α-FePO4 by DFT-HSE06 → largest atomic moment 3.88 μB, magnetisation 0.00 T, lead of parallel spins over the best other order -15 meV per magnetic atom; vs observed: FePO4 (Pnma): ordered moment 4.15 μB (for Fe, at 2 K, by neutron diffraction, on a powder)
MnZrO3 (Ibca) by r²SCAN+U → bulk modulus 156 GPa
wadsleyite (Mg2SiO4) by DFT-r2SCAN → energy of formation -3.0 eV/atom; vs observed: formation enthalpy -2139 kJ/mol (wadsleyite, 298 K)
Al2MoSe4 (P-1) by r²SCAN+rVV10 (remark: the magnetic order is undecided) → largest atomic moment 0.23 μB, magnetisation 0.00 T, size of the spin polarisation at Fermi level 0.00 %, lead of parallel spins over the best other order -2 meV per magnetic atom
Y2PtO5 (C2/c) by DFT-r2SCAN → net moment 0.0 μB/atom
Ba4Zn3Fe2Si3O16 (P21) by DFT-r2SCAN → density 4.76 g/cm³, energy above competing phases 58 meV/atom, cohesive energy 5.50 eV/atom
YSbSe (P4/nmm) by r²SCAN+D4 → shear modulus 43 GPa, Young's modulus 108 GPa
chalcopyrite ZnGeP2 (I-42d) by DFT-HSE06 → calculated band gap 1.9 eV; vs observed: band gap 2.2 eV
BaPdSc2O6 (Cmcm) by DFT-r2SCAN → volume 16 Å³/atom
1T'-TaTe2 (C2/m), no spin by r²SCAN+rVV10 → energy of formation -0.4 eV/atom
Y3Fe4Ge2Si4 (Cmmm) by DFT-r2SCAN (remark: the magnetic order is undecided) → largest atomic moment 2.58 μB, magnetisation 0.00 T, size of the spin polarisation at Fermi level 0.00 %, lead of parallel spins over the best other order -3.4 meV per magnetic atom
Mn4CuGe (P4/mmm), (103) surface by DFT-r2SCAN → work function 4.3 eV
VAg2As2 (P-4m2) by r²SCAN+rVV10 → density 6.80 g/cm³, energy above competing phases 332 meV/atom, cohesive energy 3.43 eV/atom, states at Fermi level 0.36 per eV per atom
ScAg3GaBi3 (P4mm) by r²SCAN+rVV10 → energy of formation -0.2 eV/atom
orthorhombic AgAlO2 by DFT-r2SCAN → volume 13 Å³/atom; vs observed: volume 12.73 Å³/atom (diffraction)
ZrNbSi2 (P21/m) by DFT-r2SCAN → density 6.06 g/cm³, energy above competing phases 95 meV/atom, cohesive energy 6.13 eV/atom, states at Fermi level 0.44 per eV per atom
Au2Sc2SnS4 (Pm) by r²SCAN+rVV10 → density 6.26 g/cm³, energy above competing phases 153 meV/atom, cohesive energy 4.73 eV/atom, states at Fermi level 0.13 per eV per atom
Ni2GeTe5 (P-3m1) by r²SCAN+rVV10 → energy of formation -0.2 eV/atom
Fe2Al3 (I4/mmm) by DFT-r2SCAN → volume 12 Å³/atom
VCrAl (P-3m1), (11-21) surface by DFT-r2SCAN → surface energy 2.4 J/m2
AlV8N9 (P63/mmc) by DFT-r2SCAN → volume 8 Å³/atom
Ti4Fe2AlC5 (P63/mmc) by DFT-r2SCAN → density 5.21 g/cm³, energy above competing phases 90 meV/atom, cohesive energy 6.43 eV/atom, states at Fermi level 0.23 per eV per atom
K2O (Fd-3m) by DFT-r2SCAN → energy of formation -1.1 eV/atom; vs observed: K2O (Fm-3m): formation enthalpy -361.5 kJ/mol, or -1.249 eV/atom (298 K)
Sc2Co2Ru2SnSb (P4mm), double counting: fixed, bands: r2scan, kelvin: 600 by r²SCAN+DMFT at 600 K with a fixed double counting, paramagnetic → paramagnet's gap by DMFT 0.0 eV, paramagnet's largest lasting local moment along one axis by DMFT 0.39 μB, largest instantaneous local moment along one axis by DMFT 1.40 μB